monoclinic MgCd₅S₆ (Cm) | PBEsol | calculated band gap 1.34 eV
monoclinic Zr₂CoSi₂ (C2/m), +1.6% [010] uniaxial strain, lateral dimensions fixed | PBEsol | lowest optical phonon at the zone centre (negative if imaginary) 118.9 cm⁻¹
tetragonal CoNi₂Ga₃ (P4/mmm), at a pressure of 4 GPa | HSE06 (remark: without LO-TO splitting) | highest zone-center phonon 247 cm⁻¹
Sn2CN4 (Aea2) | AM05 | electron effective mass 0.60 electron masses
orthorhombic LaNi₄Ge (Cmmm) | HSE06 (remark: without LO-TO splitting) | highest zone-center phonon 285 cm⁻¹
Ba2RuRhPb2 (P-4m2) | PET-MAD-S 1.6 (machine-learned potential) | volume 29.8 Å³ per atom
cubic Pt₇Ni (Fm3̄m) | LAK (remark: doubtful) | magnetic moment 0.55 μB per atom
wurtzite BeO, -1% uniaxial deformation along [112̄0] | MACE-MPA-0 (machine-learned potential) | volume 7.0 Å³ per atom; vs observed: unstrained BeO (P63mc): volume 6.90 Å³/atom (diffraction)
trigonal Mn₂CoNi₉ (P3̄m1) | optB88-vdW | magnetic moment 1.15 μB per atom
triclinic Cu₂ZnSnS₃Se (P1), +2% uniaxial deformation along [010] | HSE06 | calculated smallest direct gap 1.169 eV
hexagonal MoN₂ (P6₃/mmc), at a pressure of 10 GPa | B3LYP | calculated smallest direct gap 2.162 eV
LaCo2B2 (I4/mmm) | r2SCAN | lattice constant a 3.580 Å | lattice constant c 10.28 Å | density 7.013 g/cm³ | mean distance to the nearest neighbour 2.193 Å | shortest distance from La to its first shell of neighbours 3.072 Å | longest distance from La to its first shell of neighbours 3.580 Å; vs observed: a = 3.616, c = 10.215 Å (powder, X-ray diffraction)